Q: What does revPBE give for CdCl2 (R-3m) (remark: it relaxed far from the starting structure)?
A: The highest phonon frequency as q → 0 including the nonanalytic term is 213 cm⁻¹.

Q: What does vdW-DF2 give for OsO2 (P42/mnm)?
A: The net magnetic moment μ is 0.00 μB/atom.

Q: What does r²SCAN give for tarapacaite (potassium chromate)?
A: The unit-cell parameter a is 7.632 Å, the lattice constant b is 5.857 Å and the lattice parameter c is 10.349 Å.
In experiments on it, a = 7.663, b = 5.922, c = 10.388 Å (diffraction, on the paper's own axes).

Task: estimate the HSE06+D3 result for CsCl-type cesium auride (Pm-3m).
Answer: unit-cell parameter a 4.169 Å
Experiment gives it a = 4.262 Å (CsCl type).

Q: What does BLYP give for Ag2GeIn2Se6 (Cc)?
A: The formation energy from the elements is -0.39 eV atom⁻¹.

Task: estimate the rev-vdW-DF2 result for SmAlO3 (Pnma).
Answer: formation energy from the elements -3.50 eV atom⁻¹
Measurements on it find a formation enthalpy of -1790 kJ/mol (perovskite, 298 K).

Task: estimate the r²SCAN result for thiospinel manganese thiochromite.
Answer: calculated energy gap 1.47 eV

Q: What does r²SCAN give for AlVTe2O8 (P21/c)?
A: The unit-cell parameter a is 8.002 Å, the lattice constant b is 4.821 Å, the lattice parameter c is 17.649 Å and the unit cell parameter beta is 112.85 degrees.
When it is measured, a = 7.935 Å (298 K, X-ray diffraction, on the paper's own axes).